- GaTaP (P-62m): GGA-PBEsol electronic density of states near the Fermi level (within about 0.2 eV) 0.459 states/eV per atom
- Ge9SnSi2 (Cm), uniaxial strain ∥ [010]: +3%: GGA-PBEsol energy difference ΔE with respect to the unstrained lattice 7.515 meV atom⁻¹, σ (uniaxial, tension positive) 3.415 GPa
- HfTi3O8 (C222), +1.2% uniaxial strain along [010]: GFN1-xTB (tight binding) mean atomic volume 10.8 Å³ per atom
- wurtzite InN (P63mc), -3.6% biaxial strain in the (11-20) plane, other dimensions held: GGA-PBEsol mean nearest-neighbour distance 2.106 Å, shortest In–neighbor distance in the first coordination shell 2.106 Å, distance from indium to the furthest atom in its first coordination sphere 2.115 Å
- μ-Fe7Nb6, biaxially strained by +1% in the (0001) plane: MEAM (force field) energy difference ΔE with respect to the unstrained lattice 2.075 meV atom⁻¹, avg. in-plane stress (+ = tension) 2.264 GPa
- Pt2NiAg2Cu7 (Pmmm), at 16 GPa: PW91 (remark: doubtful: the average over energy may be far from the value at the Fermi level itself, and can even change the other way) electronic density of states near the Fermi level (within about 0.4 eV) 0.434 states/eV per atom
- rock-salt tin monosulfide: r²SCAN crystal density 5.103 g/cm³, mean nearest-neighbour distance 2.906 Å, a-axis lattice constant 5.811 Å, ⟨d⟩ from the Sn site to its 6 NNs 2.906 Å; vs experimental value: a = 5.8 Å (diffraction); SnS (GeS type, Pnma): density 5.19 g/cm³ (X-ray density, X-ray diffraction)
- ScLaSi2O7 (C2), biaxially strained by +2.4% in the (010) plane: GGA-PBE directional harmonic mean hole mass ⟨1/mh*⟩⁻¹ 2.477 m₀, energy difference ΔE with respect to the unstrained lattice 10.23 meV atom⁻¹, avg. in-plane stress (+ = tension) 5.336 GPa
- PbGeSi4N8 (F-43m): PET-MAD-S 1.6+D3(BJ) (machine-learned potential) (remark: without LO-TO splitting) maximum zone-center phonon frequency (no LO-TO splitting) 1019 cm^-1
- cadmium chloride (CdCl2) (R-3m): PBE+D2 direction-averaged optical dielectric constant 3.495, directionally averaged long-wavelength refractive index 1.870, double refraction (ne − no) -0.169; vs experimental value: refractive index 1.714 (at 589 nm, least principal value)
- SnAgCe (P6_3mc): GGA-PBEsol (remark: doubtful) electronic density of states near the Fermi level (within about 0.2 eV) 2.153 states/eV per atom, DOS spin polarization near EF 92.47 %
- CoPS3 (C2/m): LDA (remark: doubtful: it includes the strain energy of another functional's geometry) ΔHf -0.37 eV atom⁻¹
- W2TaMo (P4/mmm): PW91 electronic density of states near the Fermi level (within about 0.2 eV) 0.388 states/eV per atom, average vF 7.680 10⁵ m/s
- Ru2CTe (Pmn2_1), biaxially strained by +1.6% in the (001) plane: GGA-PBE electronic density of states near the Fermi level (within about 0.2 eV) 0.616 states/eV per atom, energy difference ΔE with respect to the unstrained lattice 4.997 meV atom⁻¹, avg. in-plane stress (+ = tension) 2.939 GPa
- Bi2Te3, sheet: GGA-PBEsol mean nearest-neighbour distance 3.076 Å, vertical distance between the top and bottom atoms 7.496 Å, a-axis lattice constant 4.342 Å, ⟨d⟩ from the Bi site to its 6 NNs 3.132 Å
- ordered Mg0.5Zn0.5Se (R3m): GGA-PBEsol (remark: without LO-TO splitting) maximum zone-center phonon frequency (no LO-TO splitting) 294 cm^-1
- ScAlN2 (P4/mmm), -1.6% biaxial strain in the (110) plane: GGA-PBE wavenumber of the lowest-lying optical phonon at the Brillouin zone centre (negative if imaginary) 79.13 cm^-1
- ZrTiSn2S8 (P2/m): GGA-PBE theoretical Eg 0.00 eV
- Sb2SeTe2, 2D form: HSE06@PBE theoretical Eg 1.13 eV
- ordered Hf0.75Ti0.25Si (Cmmm): MACE-MPA-0 (machine-learned potential) ΔHf -0.52 eV atom⁻¹
- MoZrHf2N4 (Pmm2): GGA-PBE electronic density of states near the Fermi level (within about 0.2 eV) 0.353 states/eV per atom
- ordered PbS0.25Se0.75 (Pmmm): GGA-PBE mean atomic volume 29.9 Å³ per atom
- CaZrC4 (P-1), +1.2% biaxial strain in the (001) plane: GGA-PBEsol a-axis lattice constant 3.557 Å, lattice constant b 3.962 Å, c-axis length 6.356 Å, crystal density 3.874 g/cm³, mean nearest-neighbour distance 1.662 Å, shortest Zr–neighbor distance in the first coordination shell 2.272 Å
- cubic perovskite RbMgF3 (Pm-3m): GGA-PBEsol wavenumber of the lowest-lying optical phonon at the Brillouin zone centre (negative if imaginary) 143.4 cm^-1, direction-averaged optical dielectric constant 2.247, directionally averaged long-wavelength refractive index 1.499, double refraction (ne − no) 0.000